CuICl in P21/c, #14 by r2SCAN+rVV10 -> density 4.63 g/cm³, energy above competing phases 26 meV/atom, cohesive energy 2.76 eV/atom
Cs2NaTlF6 in Fm-3m by r2SCAN -> density 5.55 g/cm³, cohesive energy 3.67 eV/atom
Eu2Pd4PtAu in P4/mmm by r2SCAN (remark: the magnetic order is undecided) -> magnetic moment 0.0 μB per atom
Cu2B2S3 in C2/m, #12 by PBE -> volume 15 Å³ per atom
NiAl2GeO6 in R3, #146 by r2SCAN -> formation energy -2.4 eV per atom
Cs2MnI4 in P21/m, #11 by r2SCAN -> magnetic moment 0.0 μB per atom
TlFeO2 in R3 by r2SCAN -> formation energy -1.3 eV per atom
Fe2O3 in Cm, #8 by r2SCAN+U -> largest atomic moment 3.91 μB, magnetisation 0.00 T, lead of parallel spins over the best other order -236 meV per magnetic atom; vs observed: Fe2O3 (α, corundum, R-3c): ordered moment = 5 μB (for Fe, approximate, neutron diffraction); Fe2O3 (γ (maghemite, defect spinel), Fd-3m): saturation magnetisation = 0.511 T
CsLiWO4 in I-4, #82 by PBE -> calculated least direct gap 4.72 eV
(S2Cl2)(POCl3) in P1 by r2SCAN+D4 -> volume 28 Å³ per atom
HfTi3Ge in I4/mmm by PBE -> formation energy -0.4 eV per atom
MgFe2O4 in Imma, #74 by r2SCAN -> calculated least direct gap 1.24 eV
Mn3CuP2 in P-4m2, #115 by r2SCAN -> largest atomic moment 3.69 μB, magnetisation 0.52 T, size of the spin polarisation at Fermi level 71 %, lead of parallel spins over the best other order -227.7 meV per magnetic atom
α-ZrNCl by HSE06+D3 -> calculated least direct gap 2.94 eV, density 4.11 g/cm³, energy above competing phases 72 meV/atom; vs observed: ZrNCl (R-3m): smallest direct gap = 3.4 eV (at an unstated temperature, by optical absorption)
CaFe2Si2 in I4/mmm, #139 by r2SCAN -> volume 16 Å³ per atom
Cs2Rb7I9 in Amm2, #38 by r2SCAN -> formation energy -1.7 eV per atom